First-principles data

Compound, Space group, Theory, Remark, Result, lab value
tetragonal FeNiTa4, #97, r2SCAN, -, Ta 5d projected DOS at the Fermi level (states/eV per Ta atom) 0.80; Fe 3d projected DOS at the Fermi level (states/eV per Fe atom) 0.78; Ni 3d projected DOS at the Fermi level (states/eV per Ni atom) 0.32, -
hexagonal O3Te, #182, r2SCAN, -, electron band mass 0.25 m_0, -
monoclinic PmPr2S6Tl3, #12, r2SCAN+rVV10, -, electron band mass 0.87 m_0, -
orthorhombic Cl4Cs2Cu, #62, r2SCAN+U+rVV10, -, net spin moment 0.07 μ_B/atom, "Cl4Cs2Cu (I4/mmm): saturation moment per atom 0.1457 μB (along c, 2 K, magnetometry)"
tetragonal ClFeO4W, #129, r2SCAN+U+rVV10, -, energy separation to the next valence band of the same spin 0.00 eV, -
triclinic C30H22Cl2CuN2O12, #2, r2SCAN+rVV10, -, electron occupation of the 2p subshell per carbon atom 2.7; band center ε_2p − E_VBM of occupied C states -4.99 eV; electron occupation of the 2p subshell per oxygen atom 4.6; band center ε_2p − E_VBM of occupied O states -4.07 eV; electron occupation of the 3p subshell per chlorine atom 1.4; band center ε_3p − E_VBM of occupied Cl states -8.16 eV, -
tetragonal CeOsSi, #129, r2SCAN, -, volume per atom 20.4 Å³/atom, volume 20.02 Å³/atom (diffraction)
trigonal Cl7TeV3, #156, HSE06, -, theoretical E_gap 2.22 eV, -
monoclinic ClCuGa2Se3, #8, r2SCAN+rVV10, -, ΔHf -0.73 eV per atom, -
CaPO3F·2H2O, P-1, r2SCAN+SOC, -, r2SCAN gap with SOC 6.02 eV, -
Na2PaCl6, P42/mnm, r2SCAN+rVV10, -, volume per atom 28.1 Å³/atom, -
Fe7Al3, C2/m, r2SCAN, "metallic, and in good metals electrons carry most of the heat", K/G 2.58; longitudinal acoustic velocity 5.99 km/s; shear sound velocity 3.03 km/s; average sound velocity 3.40 km/s; Debye temperature θD 438 K; minimum lattice thermal conductivity κ_min 1.3 W/m·K, -